Simulation summary

formula, space group, system, experimental value, functional, mean atomic volume [Å3/atom]
rhombohedral PtAg, No. 166, +1% (0001) biaxial strain, -, PET-OMat-S (machine-learned potential), 16.6
triclinic C10H14O4Pt, No. 2, -, "volume = 9.54 Å³/atom (200 K, diffraction)", r2SCAN+D3(BJ)-ATM+SOC, 9.2
CoNiV2Sb4, P-31m, -, -, GGA-PBEsol, 17.8
rhombohedral Sr2MnBr6, No. 148, -, -, rev-vdW-DF2, 31.9